Computed values

Y₃TiO₆ [#189] was studied in r2SCAN meta-GGA, where its lattice parameter a equals 6.830 Å and its unit-cell parameter c equals 4.236 Å.

CoNiCu [#156] was studied in MACE-MPA-0 (machine-learned potential) (remark: without LO-TO splitting), where its highest optical phonon frequency at Γ equals 245 cm-1.

monoclinic Nb₆C₅ was studied in AM05, where its near-Fermi-level density of states (DOS, window half-width ≈ 0.4 eV) equals 0.341 states/eV per atom.

Within DFT-LDA, the Ni₃Sn₂Sb₂ (110) surface [#12] (11.3 Å thick film) is found to have a near-Fermi-level density of states (DOS, window half-width ≈ 0.2 eV) of 0.360 states/eV per atom.

Within DFT (PBEsol), the (11-20) surface of BeZn3S3Se [P3m1] (3.7 Å film) is found to have an E_vac − E_CBM of 3.00 eV.

A neutral Mo vacancy (next to 3 S and 3 Te) in a sheet of Mo4SeS3Te4 (36-atom cell, from the pure elements) was studied in DFT (PBEsol), where its formation energy equals 4.95 eV.

Within PBEsol0, the In₃Ga₃Sb₂As₄ (010) surface [#8] (6.4 Å thick film) is found to have a calculated direct band gap of 1.597 eV.

Within HSEsol, a two-dimensional (2D) nanosheet of CrNbSeS₃ is found to have a calculated Eg of 0.00 eV.

Neutral interstitial Hf (Hfᵢ) in ordered Hf₀.₅Zr₀.₅O₂ [#4] (supercell of 24 atoms) was studied in DFT (PBE), where its maximum change in position of a host atom equals 0.284 Å.

the NbMo₂ (0001) surface [#164] (11.2 Å thick film) was studied in rVV10, where its calculated Eg equals 0.00 eV.

Ag on the Zn site (Ag_Zn) in BeZnO₂ [#122] (1 out of 10) was studied in DFT (PBE), where its total magnetization of the cell equals 1 μ_B and its largest atomic spin magnetic moment equals 0.311 μ_B.

the RbO (100) surface [#71] (4.2 Å thick film) was studied in r2SCAN meta-GGA, where its surface energy γ equals 0.40 J/m2.

Within DFT (PBE), the delta′-Ti₂N (001) surface [#141] (11.1 Å thick film) is found to have a work function of 3.54 eV.

Experimentally, bulk AlP (zinc blende, F-43m) has a band gap of 2.43 eV (298 K). Within HSE06@PBE, the wurtzite AlP (101̄0) surface [#186] (16.7 Å thick film) is found to have a calculated Eg of 2.57 eV.

Cl on the O site (Cl_O) (site 3 of 4) in LaAgHf₂O₆ [#31] (1 out of 24) was studied in MACE-MPA-0 (machine-learned potential), where its ΔE_sub equals 2.78 eV.

ordered In₀.₅Al₀.₅As₀.₅Sb₀.₅ [#160] was studied in MACE-MPA-0 (machine-learned potential), where its volume equals 23.6 Å³ per atom.

Ca₆Ag₆SbAsP₄ [#174] was studied in r2SCAN meta-GGA, where its volume equals 21.0 Å³ per atom.

Within DFT (PBEsol), C on the N site (C_N) in antiperovskite Mn₃AlN (x_C = 25%) is found to have a lattice parameter a of 3.731 Å, an average bond length at the dopant site (6 nearest neighbors) of 1.881 Å and a per-atom volume change ΔV/V0 of 0.604 %.

A neutral H interstitial defect (Hᵢ) in TiTaRu₂ [#225] (supercell of 32 atoms) was studied in DFT (PBE) (remark: doubtful), where its near-Fermi-level density of states (DOS, window half-width ≈ 0.4 eV) equals 0.718 states/eV per atom.

Experiment gives Ge (P63/mmc) a = 3.99, c = 13.107 Å (4-layer polytype, powder X-ray diffraction refinement). Experiment gives Ge (α, Fd-3m) a density of 5.32 g/cm³. 4H-Ge [P63/mmc] was studied in DFT (PBEsol), where its lattice parameter a equals 4.015 Å, its unit-cell parameter c equals 13.16 Å, its theoretical density equals 5.251 g/cc, its mean NN distance equals 2.457 Å and its shortest distance between non-H atoms equals 2.454 Å.

Within PET-MAD-S 1.6 (machine-learned potential), a neutral Si-on-Ge antisite (Si_Ge) in ordered Sn₀.₁₂₅Si₀.₃₇₅Ge₀.₅ [#215] (32-atom supercell, referenced to the pure elements) is found to have a formation energy of 0.05 eV.

In experiments on SiO2 (quartz, P3121), the mean surface energy is 0.78 J/m² (powder). Within PBEsol+D3(BJ), the (0001) facet of quartz (SiO₂) [#154] (9.1 Å thick film) (remark: doubtful: it includes the strain energy of another functional's geometry) is found to have a surface energy γ of 2.43 J/m2.

Measurements on BN (cubic, F-43m) find an electron affinity of -0.3 eV. The (110) surface of BN [F-43m] (5.1 Å film) was studied in DFT (PBEsol), where its E_vac − E_CBM equals 4.02 eV.

TiPdZn2 [P4/mmm] was studied in PET-OMat-S (machine-learned potential), where its ΔHf equals -0.35 eV atom⁻¹.

Within PET-OMAD-S+D3(BJ) (machine-learned potential), SnGeSb4Se8 [Cm] is found to have a compression modulus of 39 GPa.

Within HSE06@PBE, a two-dimensional (2D) nanosheet of GeP [#12] (2L) is found to have an ionization potential (IP) of 5.12 eV.

P on the Si site (P_Si) (site 1 of 7) in ordered Ge₀.₁₂₅Si₀.₈₇₅ [#6] (1 out of 28) was studied in DFT (PBEsol), where its ΔE_sub equals 0.24 eV.

the TaGeC₂ (101̄0) surface [#186] (8.4 Å thick film) was studied in DFT-LDA, where its mean NN distance equals 1.961 Å, its z_max − z_min of the slab's atomic positions equals 7.082 Å and its shortest interatomic distance d_min equals 1.884 Å.

Within DFT (PBEsol), the ordered Ta₀.₅Nb₀.₅WMo (010) surface [#38] (6.8 Å thick film) is found to have a mean NN distance of 2.712 Å, a z_max − z_min of the slab's atomic positions of 4.630 Å and a shortest interatomic distance d_min of 2.679 Å.

Within rev-vdW-DF2, a two-dimensional (2D) nanosheet of ordered Sn₀.₅Ge₀.₅Se [#11] (1-layer slab) is found to have a calculated Eg of 0.81 eV.

the W₃Ni (111) surface [#221] (11.2 Å thick film) was studied in optB88-vdW, where its work function equals 5.26 eV.

Ge substituting for Ga in Li2AuGa [F-43m] (1 in 8) was studied in MACE-MPA-0 (machine-learned potential), where its ΔE_sub equals 0.10 eV.